With LDA, we obtain for AuCuInSn intermetallic (space group P3m1) a theoretical VBM–CBM gap of 0.0 eV.
With GGA-PBE, we obtain for the (010) surface of Hf2CN (space group Pmmn) (9.2 Å film) a γ$_{surf}$ of 1.6 J/m^2.
Experiment gives BN (cubic, F-43m) an electron affinity of -0.3 eV. Calculations on an isolated sheet of boron nitride (space group P-6m2) (2 layers thick) with LDA (remark: doubtful) yield an E$_{vac}$ − E$_{CBM}$ of 1.8 eV.
Calculations on the Al$_{5}$P$_{3}$Sb$_{2}$(100) surface (space group I-4m2) (8.1 Å thick film) with PET-OMat-S+D3(BJ) (machine-learned potential) yield a γ$_{surf}$ of 0.9 J/m^2.
Calculations on the magnesium(001) surface (space group Fm-3m) (20.3 Å thick film) with GGA-PBE yield an average distance from each atom to its closest neighbor of 3.179 Å, a distance between the top and bottom atomic planes of the slab of 17.92 Å and a smallest interatomic separation of 3.173 Å.
Calculations on the (0001) surface plane of Fe$_{2}$PtNi$_{9}$ intermetallic (space group P-3m1) (6.2 Å thick film) with r²SCAN (remark: doubtful) yield a degree of spin polarisation around E$_{F}$ of -71.48 %.
With EAM (force field), we obtain for FeMo2Ni2 (space group C2/m) (remark: not the ground state) an arithmetic mean of the Voigt and Reuss shear moduli of 65.45 GPa, a Young's modulus E in the Hill approximation of 171.7 GPa, a highest zone-center phonon frequency of the computed cell of 271.7 cm-1, a Fe$_{3}$Ni$_{2}$–Mo$_{3}$Ni$_{2}$ mixing energy (C2/m endmembers as reference) of -4.310 meV/atom, a Poisson's ratio (Voigt–Reuss–Hill average) of 0.312 and a polycrystalline longitudinal sound velocity of 5.127 km s⁻¹.
With PBE+D3(BJ), we obtain for an isolated sheet of ruthenium palladium aluminum iodide RuPd$_{4}$AlI$_{2}$ (space group I4/mmm) (2 layers thick) an average distance from each atom to its closest neighbor of 2.709 Å, a thickness t measured between outermost atomic centres of 18.08 Å and an average spacing between adjacent layers of 10.35 Å.
Calculations on the yttrium scandium indium nitride YSc$_{2}$InN$_{4}$ (space group I-4m2) with HSEsol yield a theoretical direct band gap of 1.754 eV.
Calculations on SrIn2SbP (space group P63mc) with MACE-MPA-0 (machine-learned potential) yield an average volume per atom of 31 Å³/atom.
Calculations on the antifluorite magnesium stannide(111) surface (space group Fm-3m) (7.8 Å thick film) with GGA-PBEsol yield a γ$_{surf}$ of 0.5 J/m^2.
With revPBE+D3(BJ), we obtain for the (11-20) surface plane of indium gallium aluminum phosphide In$_{2}$GaAl$_{2}$P$_{5}$ (space group R3m) (4.0 Å thick film) a valence band maximum below the vacuum level of 5.9 eV.
With SevenNet-0 (machine-learned potential), we obtain for a sheet of Bi3Sb3Se8S an alloy formation energy referenced to the corresponding BiSbS$_{3}$ and BiSbSe$_{3}$ sheets of -1.583 meV/atom.
Calculations on Ta on the Nb site (Ta$_\text{Nb}$) in niobium nickel silicide NbNiSi (space group F-43m) (site fraction 1/8) with GGA-PBEsol (remark: doubtful) yield a near-Fermi-level density of states (DOS, window half-width ≈ 0.4 eV) of 0.799 states/eV per atom.
With PBE+D3(BJ), we obtain for a neutral Se monovacancy (V$_\text{Se}$) (site 3 of 3) in In$_{3}$GaTeSe$_{3}$ (space group P3m1) (supercell of 32 atoms) an average outward displacement of the defect's nearest neighbors of -0.288 Å and a maximum host-atom displacement of 0.294 Å.
Experiment gives AuSn (P63/mmc) a formation enthalpy of -30.5 kJ/mol (at 273 K, by metal solution calorimetry). Calculations on delta-AuSn (space group P6$_{3}$/mmc) with PET-MAD-S 1.6 (machine-learned potential) yield a formation enthalpy of -0.1 eV/atom.
Calculations on P on the C site (P$_\text{C}$) (site 1 of 2) in CSi$_{3}$ (space group P3m1) (site fraction 1/8) with r²SCAN yield a ΔE$_{sub}$ of -0.2 eV.
With GGA-PBE, we obtain for a neutral Al monovacancy (V$_\text{Al}$) in indium gallium aluminum nitride In$_{2}$GaAlN$_{4}$ (space group P3m1) (supercell of 32 atoms) a theoretical maximum gap around the Fermi energy of 0.377 eV and a theoretical energy gap between occupied and unoccupied states of 0.000 eV.
With PET-OMAD-S (machine-learned potential), we obtain for the titanium molybdenum carbide TiMoC (space group P3m1) a formation enthalpy of -0.6 eV/atom.
As measured, InSe (R3m) has a formation enthalpy of -118 kJ/mol (at 298 K). With PBE+D3(BJ), we obtain for beta-indium monoselenide (space group P6$_{3}$/mmc) a formation enthalpy of -0.5 eV/atom.
With GGA-PBEsol, we obtain for Fe$_{7}$Co intermetallic (space group Im-3m) a near-Fermi-level density of states (DOS, window half-width ≈ 0.4 eV) of 0.834 states/eV per atom, a degree of spin polarisation around E$_{F}$ of 18.96 % and a maximum local spin moment of 2.345 μ_B.
Calculations on the (111) surface of NiSi2 (space group Fm-3m) (9.3 Å film) with r²SCAN yield a γ$_{surf}$ of 1.1 J/m^2.
With GGA-PBEsol, we obtain for a neutral Li monovacancy (V$_\text{Li}$) in LiHg intermetallic (space group R-3m) (supercell of 32 atoms) a near-Fermi-level density of states (DOS, window half-width ≈ 0.4 eV) of 0.331 states/eV per atom.
With r²SCAN, we obtain for IrPt3Si4 (space group Pm) an a of 5.512 Å, a cell length b of 3.589 Å, a length of lattice vector c of 5.986 Å and a cell angle beta (conventional cell) of 90.37 degrees.
Calculations on PtPdSe$_{2}$S$_{2}$ (space group P2$_{1}$/c) with LDA yield a directionally averaged hole effective mass (harmonic mean) of 0.528 mₑ.
Calculations on the GeSiO$_{4}$(100) surface (space group Pmn2$_{1}$) (8.4 Å thick film) with GGA-PBEsol yield an E$_{vac}$ − E$_{CBM}$ of 5.8 eV.
Calculations on an isolated sheet of titanium trichloride with LDA yield a work function Φ of 5.4 eV.
Calculations on the indium aluminum gallium antimonide In$_{3}$Al$_{2}$GaSb$_{6}$ (space group C2) with PET-OMAD-S (machine-learned potential) yield a bulk modulus K of 45 GPa.
With HSE, we obtain for an isolated sheet of BiSbSeTe$_{2}$ (space group R3m) (layer number N = 1) a theoretical VBM–CBM gap of 1.2 eV.
Calculations on a neutral Au monovacancy (V$_\text{Au}$) in scandium gold germanide ScAuGe (space group P6$_{3}$mc) (36-atom host supercell, chemical potentials taken from the elemental phases) with r²SCAN (remark: doubtful: it includes the strain energy of another functional's geometry) yield a formation energy E$_{f}$ of 1.3 eV.
In experiments on Si0.5Ge0.5 (alloy, amorphous), the optical gap is 1.43 eV (film, hydrogenated a-Si,Ge:H, about 50 at.% Ge, magnetron sputtered, Tauc plot). With PBEsol0, we obtain for SiGe (space group Imm2) a theoretical maximum gap around the Fermi energy of 1.545 eV and a theoretical energy gap between occupied and unoccupied states of 1.545 eV.
Experiment gives Mo0.5W0.5Se2 (monolayer, P63/mmc) an optical gap of 1.57 eV (monolayer, 300 K, photoluminescence). Calculations on Cl on the Se site (Cl$_\text{Se}$) (next to 3 Mo) in tungsten molybdenum selenide WMoSe$_{4}$ (space group P-6m2) (6.25% Cl-doped) with PBE+D3(BJ) yield a theoretical maximum gap around the Fermi energy of 0.561 eV and a theoretical energy gap between occupied and unoccupied states of 0.000 eV.